PET-MAD-S 1.6 (machine-learned potential) run on ScGaAl2N4 (scandium gallium aluminum nitride) in R3m, no. 160 finished: volume per atom = 9 Å^3/atom
r²SCAN run on A15 Nb3Ga in Pm-3n, no. 223 finished: volume per atom = 17 Å^3/atom; vs experimental value: volume 17.21 Å³/atom (diffraction)
PET-OMAD-S (machine-learned potential) run on NbIn3 intermetallic in Fm-3m, no. 225 finished: volume per atom = 22 Å^3/atom
GFN1-xTB (tight binding) run on rock-salt TiC in Fm-3m, -0.8% biaxial strain in the (110) plane finished: volume per atom = 10 Å^3/atom; vs experimental value: unstrained TiC (Fm-3m): volume 10.13 Å³/atom (diffraction)
PET-OMAD-S (machine-learned potential) run on VTaNb2C4 in I-4m2 finished: volume per atom = 11 Å^3/atom
GGA-PBEsol run on VTaNbC3 (vanadium tantalum niobium carbide) in I4mm, no. 107 finished: volume per atom = 10 Å^3/atom
r²SCAN run on RuMo in P-6m2 finished: volume per atom = 15 Å^3/atom
GGA-PBEsol run on ZrTi3C4 (zirconium titanium carbide) in Pm-3m, no. 221 finished: volume per atom = 11 Å^3/atom
PET-MAD-S 1.6 (machine-learned potential) run on AuCuIn intermetallic in F-43m, no. 216 finished: volume per atom = 20 Å^3/atom
r²SCAN run on Au4BiPb intermetallic in F-43m, no. 216 finished: volume per atom = 22 Å^3/atom
GFN1-xTB (tight binding) run on graphite (C) in P63/mmc finished: volume per atom = 9 Å^3/atom; vs experimental value: volume 8.82 Å³/atom (diffraction)
PET-OMAD-S (machine-learned potential) run on SiC (carborundum) in P3m1, no. 156, ε_[1-100] = -1%, uniaxial finished: volume per atom = 11 Å^3/atom; vs experimental value: unstrained SiC (27-layer polytype, R3m): volume 10.34 Å³/atom (diffraction)
GGA-PBEsol run on hcp zirconium, under 3 GPa finished: volume per atom = 22 Å^3/atom; vs experimental value: Zr (P63/mmc) at ambient pressure: volume 23.28 Å³/atom (diffraction)
PBE+D2 run on cubic boron monoarsenide finished: volume per atom = 14 Å^3/atom; vs experimental value: volume 13.63 Å³/atom (diffraction)
GGA-PBE run on SnGe (tin germanide) in P-3m1, no. 164 finished: volume per atom = 30 Å^3/atom
PET-MAD-S 1.6 (machine-learned potential) run on rocksalt columbium carbide in Fm-3m, no. 225 finished: volume per atom = 11 Å^3/atom; vs experimental value: volume 11.16 Å³/atom (diffraction)
PET-OMAD-S (machine-learned potential) run on SnSi3O8 in Immm, no. 71 finished: volume per atom = 9 Å^3/atom
r²SCAN run on Ta2Si (ditantalum silicide) in I4/mcm, no. 140, under 8 GPa finished: volume per atom = 15 Å^3/atom
LAK run on CsCl-type LuIr finished: volume per atom = 19 Å^3/atom; vs experimental value: volume 18.46 Å³/atom (diffraction)
DFT-LDA run on ilmenite cadmium metastannate in R-3, no. 148 finished: volume per atom = 13 Å^3/atom
DFT-LDA run on marcasite-type iron diselenide in Pnnm, no. 58, ε_[001] = -2%, uniaxial finished: volume per atom = 15 Å^3/atom; vs experimental value: unstrained FeSe2 (Pnnm): volume 16.48 Å³/atom (50 K, diffraction)
PBE+D3 run on griceite (lithium fluoride) finished: volume per atom = 8 Å^3/atom; vs experimental value: volume 8.17 Å³/atom (diffraction)
BLYP run on Ta2RuAl in I4/mmm finished: volume per atom = 17 Å^3/atom
PET-MAD-S 1.6 (machine-learned potential) run on ScInAlN3 (scandium indium aluminum nitride) in P3m1, no. 156 finished: volume per atom = 11 Å^3/atom
r2SCAN+rVV10 run on fcc elemental lithium finished: volume per atom = 20 Å^3/atom; vs experimental value: volume 21.35 Å³/atom (diffraction)
PET-OMAD-S (machine-learned potential) run on CuAgO (copper silver oxide) in Cmme, no. 67 finished: volume per atom = 15 Å^3/atom
GGA-PBE run on CaCdC2O6 in R-3, no. 148 finished: volume per atom = 12 Å^3/atom
MS2 run on cubic gallium monophosphide, under 2 GPa finished: volume per atom = 20 Å^3/atom; vs experimental value: GaP (F-43m) at ambient pressure: volume 20.24 Å³/atom (diffraction)
PW91 run on galena (lead monosulfide) in Fm-3m, no. 225, under biaxial strain of +1.5% in the (111) plane finished: volume per atom = 27 Å^3/atom; vs experimental value: unstrained PbS (Fm-3m): volume 25.98 Å³/atom (200 K, diffraction)
GGA-PBEsol run on Heusler TiNi2Sn, under 2 GPa finished: volume per atom = 14 Å^3/atom; vs experimental value: TiNi2Sn (Fm-3m) at ambient pressure: volume 14.11 Å³/atom (diffraction)
DFT-LDA run on LiBaF3 (barium lithium fluoride) in Pm-3m, no. 221 finished: volume per atom = 12 Å^3/atom
rev-vdW-DF2 run on NiAs-type SnCu in P63/mmc finished: volume per atom = 19 Å^3/atom; vs experimental value: volume 19.33 Å³/atom (diffraction)